Simulation summary

GGA-PBEsol gives TiNbGe₂ in Amm2, orthorhombic a formation energy of -0.41 eV/atom.

GGA-PBEsol predicts that Sn3Si5 in Pmm2 has a lowest optical phonon at the zone centre (negative if imaginary) of 39.41 cm⁻¹.

PET-MAD-S 1.6+D3(BJ) (machine-learned potential) gives In₅GaAs₆ in P-4m2, tetragonal a formation energy of -0.37 eV/atom.

mBJ gives ScCu₃Se₃ in R-3, rhombohedral (under 15 GPa pressure) a theoretical band gap of 1.04 eV.

SCAN predicts that NbWMo in P3m1, trigonal (-3% (0001) biaxial strain) has a volume of 16.0 Å³/atom.

GGA-PBEsol predicts that Zr₂NbCN₂ in Cm, monoclinic (Cm site ordering, fraction of unlike pairs = 56%) has a density of states within about 0.4 eV of the Fermi level of 0.454 states/eV per atom and an energy relative to the Pm order of -6.514 meV/atom.

rev-vdW-DF2 gives a 2D sheet of WAsBr (+2% in-plane biaxial strain) (remark: doubtful) an ionization energy of 5.77 eV.

GGA-PBE predicts that Co₂Ni₂PtSi₃ in Pm, monoclinic has a formation energy of -0.31 eV/atom.

r²SCAN gives AlRuO₃ in Pm-3m, cubic (remark: not the ground state) a volume of 9.9 Å³/atom.

SevenNet-l3i5 (machine-learned potential) predicts that SrCl₂ (strontium chloride) in I4₁/amd, tetragonal (remark: doubtful) has an energy relative to the Pnnm structure of 11.18 meV/atom.

GGA-PBE gives Sr₃HfMn₂O₉ in P4/mmm, tetragonal (constrained to the Sr₃HfTi₂O₉ lattice) a mean distance to the nearest neighbour of 2.125 Å and a mean distance from the Mn site to its 6 nearest neighbours of 1.981 Å.

r2SCAN+D3(BJ)-ATM predicts that chalcopyrite copper gallium telluride in I-42d, tetragonal (+0.8% (001) biaxial strain) has an energy relative to the unstrained cell of 0.753 meV/atom and a mean in-plane stress, positive in tension of 0.577 GPa.

GGA-PBE gives FeNiSn₂ in P6/mmm, hexagonal a density of states within about 0.4 eV of the Fermi level of 0.715 states/eV per atom, a spin polarisation near the Fermi level of -17.75 % and a largest spin moment on one atom of 1.844 μB.

r²SCAN predicts that AlGa₃O₆ in R-3, rhombohedral has a volume of 9.4 Å³/atom.

MACE-MPA-0 (machine-learned potential) predicts that BaSrTi₂Se₆ in P4/mmm, tetragonal (under 2 GPa pressure) has a volume of 24.6 Å³/atom.

MACE-MPA-0 (machine-learned potential) gives AlW₃ in R-3m, rhombohedral a formation energy of 0.07 eV/atom.

GGA-PBEsol predicts that InAlSb₂ in P-4m2, tetragonal has a lowest optical phonon at the zone centre (negative if imaginary) of 47.02 cm⁻¹.

MACE-MPA-0 (machine-learned potential) predicts that GeSi7C8 in P3m1 has a bulk modulus of 210 GPa.

PET-OMat-S (machine-learned potential) gives SnWO₅ in I4mm, tetragonal (under 6 GPa pressure) a volume of 18.1 Å³/atom.

SCAN predicts that HfTiSi2 in Pmmm has a density of states within about 0.2 eV of the Fermi level of 0.463 states/eV per atom and a mean Fermi velocity of 4.657 10⁵ m/s.

HSE06@PBE gives a 2D sheet of NbWReS₆ (uniaxial strain of -1% in the sheet plane, transverse to the shortest primitive vector) an ionization energy of 5.96 eV.

As measured, unstrained Co2MnGa (L21, Fm-3m) has an ordered moment of 3 μB (for Mn). GGA-PBE gives Heusler Co₂MnGa in Fm-3m, cubic (uniaxial strain ∥ [110]: +4.5%) a density of states within about 0.2 eV of the Fermi level of 0.574 states/eV per atom, a mean Fermi velocity of 1.921 10⁵ m/s, a spin polarisation near the Fermi level of 70.69 % and a largest spin moment on one atom of 2.682 μB.

GGA-PBE predicts that Mn3Ni3Cd2C2 in P4mm has a volume of 12.0 Å³/atom.

PBE+U gives Sr3Fe2VO8 in P1 a lattice constant a of 5.554 Å, a lattice constant b of 5.657 Å and a lattice constant c of 11.87 Å.

MACE-MPA-0 (machine-learned potential) gives NiAg in P6₃/mmc, hexagonal a lowest optical phonon at the zone centre (negative if imaginary) of 54.19 cm⁻¹.

MACE-MPA-0 (machine-learned potential) predicts that InGa₅Al₂N₈ in P-42m, tetragonal has a formation energy of -0.67 eV/atom.

PW91 predicts that Ga₂PAs in P-4m2, tetragonal has a volume of 22.7 Å³/atom.

When AgCuS (Cmcm) is measured, the volume is 18.00 Å³/atom (diffraction). PET-OMAD-S (machine-learned potential) gives AgCuS in Cmcm a volume of 17.6 Å³/atom.

LAK gives LiInO₂ (lithium indium oxide) in R-3m, rhombohedral (uniaxial strain ∥ [0001]: +1.5%) an energy relative to the unstrained cell of 0.808 meV/atom and a uniaxial stress, positive in tension of 1.774 GPa.

When unstrained MgO (rocksalt, Fm-3m) is measured, the highest zone-centre phonon is 401 cm⁻¹ (powder, IR absorption). GGA-PBEsol predicts that wurtzite magnesium oxide in P6₃mc, hexagonal (constrained to the ZnO lattice) (remark: without LO-TO splitting) has a highest zone-center phonon frequency of 532 cm-1.

revPBE gives Ni₃Cu₃Sn₂ in Pm, monoclinic (under 3 GPa pressure) a density of states within about 0.2 eV of the Fermi level of 0.535 states/eV per atom.

HSE06@PBE predicts that MoSeTe in P-6m2, hexagonal has a theoretical band gap of 1.08 eV.